{"compound": "LuYO₃", "space_group": "C2", "system": "(111̄) surface, terminated by Lu₂YO₃ over LuO₃ and, on the other side, terminated by O over YO, O and 2 Y", "method": "r²SCAN", "γ_avg [J/m^2]": 1.41, "occupied surface-state level above the bulk VBM [eV]": 0.32, "energy of the lowest unoccupied surface state below the CBM [eV]": 0.75, "mean tensile surface stress τ (in-plane average) [N/m]": 0.4}
{"compound": "β-silicon nitride", "space_group": "P6₃/m", "system": "point defect Ag_Si", "method": "DD-RSH-CAM", "zero-phonon line for hole capture in charge state -3 [eV]": 3.84, "reorganisation energy λ for hole capture by a centre of charge -3 [eV]": 0.82, "mean phonon energy E_ph for capture of a hole by the -3 charge state [meV]": 88, "Huang–Rhys factor S (lower bound, hole capture, q = -3)": 9.3, "classical hole capture barrier (q = -3) [eV]": 2.79, "luminescence band maximum for radiative capture of a hole by the defect with charge -3 [eV]": 3.02}
{"compound": "silver tellurite (Ag₂TeO₃)", "space_group": "C2/m", "measured": "Ag2TeO3 (P21/c): volume = 15.13 Å³/atom (diffraction)", "method": "r²SCAN+rVV10", "average volume per atom [Å³/atom]": 18.4}
{"compound": "ordered MgTe₀.₇₅S₀.₂₅", "space_group": "Pmn2₁", "system": "point defect Mgᵢ, in the growth limit that most favours this defect", "method": "r²SCAN+rVV10 with HSE06 band edges", "remark": "further charges may be stable", "E_f(q = +2, E_F = E_VBM) [eV]": -2.66, "E_f(q = +1, E_F = E_VBM) [eV]": -0.46, "E_f(q = 0, E_F = E_VBM) [eV]": 2.36}
{"compound": "cubic Laves phase PuRh₂", "system": "(110) surface, terminated by a half layer of Rh over PuRh, Rh, PuRh, Rh, PuRh, Rh and PuRh", "method": "r²SCAN", "site-projected magnetic moment of the outermost Pu atoms [μB]": 4.73}
{"compound": "YMn₈Fe₄", "space_group": "Cm", "system": "(100) surface, terminated by YMn₄ over Mn and, on the other side, terminated by Mn over Mn and 4 Fe", "method": "r²SCAN", "γ_avg [J/m^2]": 1.98, "mean tensile surface stress τ (in-plane average) [N/m]": -0.1}
{"compound": "thallium(I) formate (TlHCO₂)", "space_group": "Pnna", "method": "r²SCAN with HSE06 band edges", "p-type limit of E_F − E_V [eV]": 1.92, "depth of the n-type pinning level below E_C [eV]": 2.25}
{"compound": "Ag₂PdIrF₈", "space_group": "P1̄", "system": "(010) surface, terminated by Ag over F, from the bulk band edges", "method": "HSE", "ionization potential (IP) [eV]": 7.45}
{"compound": "Li₄UO₅", "space_group": "I4/m", "system": "point defect C_O, 2b site (0, 0, 0.5)", "method": "HSE", "transition level ε(4+/3+) measured from the VBM [eV]": 1.54, "transition level ε(4+/3+) measured down from the CBM [eV]": 2.49, "acceptor ionization energy (0/-) [eV]": 2.90, "transition level ε(0/-) measured down from the CBM [eV]": 1.13, "transition level ε(-/2-) measured from the VBM [eV]": 3.11, "transition level ε(-/2-) measured down from the CBM [eV]": 0.92}
{"compound": "InGaZnO4", "space_group": "P2/m", "system": "Sn on In's site next to Zn on Ga's site, an ordered alloy", "method": "r²SCAN", "binding energy of the complex for Sn_In⁺ + Zn_Ga⁰ -> (Sn_In–Zn_Ga)⁺ (positive means attraction) [eV]": 0.06, "binding energy of the complex for Sn_In⁺ + Zn_Ga⁻ -> (Sn_In–Zn_Ga)⁰ (positive means attraction) [eV]": 0.33}
{"compound": "Mg₂AsN₃", "space_group": "Cmc2₁", "system": "point defect As_N, 8b site (0.15, 0.19, 0.41)", "method": "DD-RSH-CAM", "remark": "further charges may be stable", "transition level ε(4+/2+) measured from the VBM [eV]": 0.70, "transition level ε(4+/2+) measured down from the CBM [eV]": 4.25, "transition level ε(2+/+) measured from the VBM [eV]": 0.81, "transition level ε(2+/+) measured down from the CBM [eV]": 4.15, "transition level ε(+/0) measured from the VBM [eV]": 1.55, "donor ionization energy (+/0) [eV]": 3.41}
{"compound": "BN", "space_group": "F-43m", "system": "N vacancy", "method": "r²SCAN", "remark": "v_N(-3) can rearrange into a lower defect; v_N(-3) has rearranged away from the named sites; v_N can rearrange into a lower defect; at or just beyond a band edge in HSE06", "transition level ε(-/3-) measured from the VBM [eV]": 5.24}
{"compound": "NaBa₄Sb₃O₁₂", "space_group": "Im3̄m", "system": "point defect Mn_Sb", "method": "HSE", "transition level ε(+/0) measured from the VBM [eV]": 0.48, "donor ionization energy (+/0) [eV]": 3.10, "acceptor ionization energy (0/-) [eV]": 1.21, "transition level ε(0/-) measured down from the CBM [eV]": 2.37, "transition level ε(-/2-) measured from the VBM [eV]": 1.76, "transition level ε(-/2-) measured down from the CBM [eV]": 1.82}
{"compound": "thulium pentaphosphide (TmP₅)", "space_group": "P2₁/m", "system": "(010) surface, terminated by P over P and P, from the bulk band edges", "method": "r²SCAN", "remark": "4f levels left out", "ionization potential (IP) [eV]": 5.43}
{"compound": "BaV8O21", "space_group": "P-1", "method": "r²SCAN with HSE06 band edges", "p-type limit of E_F − E_V [eV]": 2.16}
{"compound": "HgCd3Se4", "space_group": "Pmn21", "system": "Li on Hg's site", "method": "HSE", "acceptor ionization energy (0/-) [eV]": 0.05, "transition level ε(0/-) measured down from the CBM [eV]": 1.09}